DFT results

PET-OMat-S+D3(BJ) (machine-learned potential) predicts that orthorhombic La3NbO7 in Cmcm (+2% equibiaxial strain in (001)) has a V/N of 15.3 A^3/atom. In the lab, unstrained La3NbO7 (Cmcm) shows a volume of 15.01 Å³/atom (diffraction).

revPBE gives tetragonal I3PSc2 in P4/mmm a formation energy per atom of -0.83 eV/atom.

GGA-PBEsol predicts that tetragonal HfO6Pb2Ti in P4mm (remark: without LO-TO splitting) has a highest phonon wavenumber at q = 0 (without LO–TO splitting) of 777 cm^-1.

MACE-MPA-0 (machine-learned potential) gives tetragonal NbP in I4_1md a Hill shear modulus of 109.0 GPa, a Young's modulus (Voigt–Reuss–Hill average) of 277.0 GPa, a C11 of 365.0 GPa, a C12 of 145.9 GPa, a C13 of 127.8 GPa and a C33 of 295.5 GPa. Experimentally, it has a C11 of 350 GPa (tetragonal non-centrosymmetric, single crystal, 77 K, ultrasound pulse-echo) and a C33 of 280 GPa (tetragonal, 1.8 K, ultrasound pulse-echo with density).

GGA-PBE predicts that InGa3Al2Sb6 in Cm (-0.8% uniaxial strain along [010]) has a theoretical Eg of 0.32 eV.

GGA-PBE predicts that monoclinic AsGa2Sb in Cm (lattice fixed to that of Al2AsSb) has a mean density of states in a window of roughly ±0.2 eV centred on EF of 0.343 states/eV per atom.

GGA-PBE gives cubic GaN a V/N of 11.8 A^3/atom. Experiment gives GaN (P63mc) a volume of 11.52 Å³/atom (diffraction).

r²SCAN predicts that hcp Au in P6_3/mmc has a frequency of the lowest Γ-point optical mode (negative values denote imaginary frequencies) of 34.26 cm^-1.

optB88-vdW gives monoclinic Mo3S5TaTe3 in Pm (-2.4% equibiaxial strain in (001)) a mean density of states in a window of roughly ±0.4 eV centred on EF of 0.281 states/eV per atom.

GGA-PBEsol gives tetragonal CoNi6Pd in P4/mmm a V/N of 11.0 A^3/atom.

GGA-PBEsol gives cubic AlCs3F6 in Fm-3m a low-frequency dielectric constant of 12.2.

GGA-PBEsol gives cubic AlGa3P4 in P-43m a frequency of the lowest Γ-point optical mode (negative values denote imaginary frequencies) of 96.39 cm^-1.